DFT results

rev-vdW-DF2 gives Zn3GeO4 (space group R3m) (remark: doubtful: the gap is so narrow that the bands may be inverted) a CBM effective mass of 0.16 m_e.
PET-MAD-S 1.6+D3(BJ) (machine-learned potential) gives CsPbI3 (space group Pm-3m) (under 2 GPa pressure) a bulk modulus of 26 GPa. As measured, CsPbI3 (orthorhombic Pnma) at ambient pressure has a bulk modulus of 27.7 GPa (298 K, synchrotron XRD).
PBEsol predicts that orthorhombic La2Ti2O7 (space group Cmc2_1) has a calculated band gap of 2.81 eV. When La2Ti2O7 (monoclinic perovskite, P21) is measured, the band gap is 3.8 eV.
r²SCAN gives SnGe2SiO8 (space group Pmmm) a lowest zone-center optical phonon frequency (negative if imaginary) of 112.0 cm-1.
LDA gives ZnV2Se4 (space group Fd-3m) (remark: doubtful) a density of states within about 0.4 eV of the Fermi energy of 0.810 states/eV per atom and an electron spin polarization in an energy window around EF of 90.99 %.
optB88-vdW predicts that Ga2Al2PAs3 (space group P-4m2) ((001) plane strained biaxially by +0.5%) has a calculated band gap of 1.16 eV.
PW91 predicts that YPbPS (space group P4/mmm) ((001) plane strained biaxially by -3%) has a calculated band gap of 0.00 eV.
r²SCAN gives HfZr2N3 (space group P-3m1) (+1% [11-20] uniaxial strain) a lattice parameter along the a axis of 3.169 Å, a unit-cell edge length c of 16.38 Å, a mass per unit volume of 9.332 g cm⁻³, a mean distance to the closest neighbouring atom of 2.270 Å, a distance from nitrogen to the closest atom in its first coordination shell of 2.254 Å and a longest N–neighbour distance in the first coordination sphere of 2.311 Å.
PBE gives SMoO6 (space group P42_12) (remark: doubtful: it includes the strain energy of another functional's geometry) a heat of formation of -1.04 eV per atom.
PET-OMat-S (machine-learned potential) gives Li2MgMn3O8 (space group R-3m) (+1.2% [0001] uniaxial strain) a strain-induced change in total energy of 0.695 meV/atom and a longitudinal stress in uniaxial tension (+) or compression (−) of 1.806 GPa.
PBE0@PBE gives ordered Ga0.25Al0.75N (space group Pm) (-1% [100] uniaxial strain) a calculated band gap of 5.37 eV. Experiment gives Ga0.25Al0.75N (alloy, wurtzite, P63mc) a band gap of 5.25 eV (film, 300 K, deep-UV photoluminescence).
PBE predicts that CuGaAsCl (space group I2_12_12_1) ((100) plane strained biaxially by -0.8%) (remark: doubtful: the gap is so narrow that the bands may be inverted) has a directional harmonic mean hole mass ⟨1/mh*⟩⁻¹ of 0.967 m_e.
MACE-MPA-0 (machine-learned potential) predicts that TiMoAl4 (space group P2/c) has a heat of formation of -0.31 eV per atom.
PBEsol gives Cu2GaAlO4 (space group P-3m1) ((0001) biaxial strain, ε∥ = +2%, ε⊥ = 0) a strain-induced change in total energy of 8.340 meV/atom and an average of the two in-plane principal stresses (tension taken as positive) of 6.434 GPa.
CHGNet 0.3.0 (machine-learned potential) gives Fe3Sn (space group Pm-3m) a G_VRH of 30.02 GPa, an aggregate Young's modulus Y (VRH) of 82.37 GPa, an elastic constant C11 of 132.2 GPa, an elastic constant C12 of 94.71 GPa, an elastic constant C44 of 41.20 GPa and a Poisson's ratio from the Hill-averaged bulk and shear moduli of 0.372.
PBEsol predicts that a 2D slab of Ge4P2BrCl has a CBM effective mass of 0.50 m_e.
PBEsol predicts that HfSi3C4 (space group P3m1) has a CBM effective mass of 0.42 m_e.
PBEsol gives MnPtP (space group F-43m) a bulk modulus of 154 GPa.
LDA gives KCu2BN2 (space group I4/mmm) (remark: doubtful: the cell is unstable against strain in DFT) an elastic constant C11 of 93.04 GPa, an elastic constant C12 of 145.1 GPa, an elastic constant C13 of 105.8 GPa, an elastic constant C33 of 198.4 GPa and an elastic constant C44 of 24.95 GPa.
PBEsol predicts that ordered Hf0.875Zr0.125N (space group P-6m2) ((10-10) plane strained biaxially by +2%) has a volume per atom of 11.7 Å³/atom.
MACE-MPA-0 (machine-learned potential) predicts that W4Cr3 (space group C2/m) has a bulk modulus of 306 GPa.
PET-OMat-S+D3(BJ) (machine-learned potential) gives a 2D slab of Sn3MgO4 (isotropic in-plane strain of -0.75%) a strain-induced change in total energy of 1.110 meV/atom and an avg. in-plane σ2D (tension > 0) of -0.646 N/m.
HSE06+D3(BJ)-ATM gives ordered W0.5Mo0.5Se2 (space group Pmmn) (-1% [010] uniaxial strain) a calculated band gap of 1.21 eV. Experiment gives W0.5Mo0.5Se2 (monolayer, P63/mmc) an optical gap of 1.65 eV (monolayer, 12 K, photoluminescence).
r²SCAN gives CaRhO3 (space group Cmcm) a density of states within about 0.2 eV of the Fermi energy of 0.272 states/eV per atom, an electron spin polarization in an energy window around EF of -99.09 % and a maximum spin magnetic moment on a single atom of 0.583 Bohr magnetons.